Computed values

Formula & Symmetry & Case & Theory & Phonon-limited resistivity at 300 K [μΩ cm] & experiment \\
\hline
delta-Al3Ni2 & P-3m1 & - & DFT (r2SCAN) & 5.0 & - \\
AuCu3-type ScPd3 & - & - & DFT-PBEsol & 11.8 & - \\
fcc Zr & - & - & DFT-PBEsol & 30.8 & Zr (α, P63/mmc): resistivity = 41 μΩ cm (293 K) \\
InCu2Sn & P-6m2 & on the lattice of AgCu2Sn & DFT-PBEsol & 5.5 & - \\
Ru2AlSi & P4/mmm & periodic 1/1 multilayer & DFT (r2SCAN) & 5.7 & - \\
hcp Sc & P6_3/mmc & - & DFT-PBEsol & 41.3 & resistivity = 58.8 μΩ cm (273 K, electrical conductivity) \\
W3Mo & P4/mmm & - & DFT-PBEsol & 5.3 & - \\
TaHfC2 & P4/mmm & - & DFT (r2SCAN) & 17.8 & - \\
β-LiAl & - & at 15 gigapascals & DFT (r2SCAN) & 30.3 & LiAl (Fd-3m) at ambient pressure: resistivity = 27 μΩ cm (295 K) \\
MAX-phase Ti2AlN & - & -0.5% biaxial strain parallel to (0001) & DFT-PBEsol & 17.7 & unstrained Ti2AlN (211 MAX phase, P63/mmc): resistivity = 34.3 μΩ cm (300 K, sample b, residual resistivity ratio 2.8) \\
AgCuSn2 & P-3m1 & - & DFT-PBEsol & 8.0 & - \\
BaCd & Pm-3m & - & DFT (r2SCAN) & 26.1 & - \\
B2 CoAl & - & at 5 gigapascals & DFT (r2SCAN) & 3.2 & CoAl (Pm-3m) at ambient pressure: resistivity = 16.6 μΩ cm \\
fcc Ca & Fm-3m & +4.5% shear strain between [001] and [110] & DFT (r2SCAN) & 5.9 & unstrained Ca (Fm-3m): resistivity = 3.6 μΩ cm (273 K) \\
breithauptite (NiSb) & P6_3/mmc & - & DFT (r2SCAN) & 8.4 & - \\
PtCoO2 & R-3m & +3% biaxial strain parallel to (0001) & DFT-PBEsol & 4.4 & unstrained PtCoO2 (delafossite, R-3m): resistivity = 2.1 μΩ cm (single crystal, in the basal plane, 295 K, four-probe a.c. transport) \\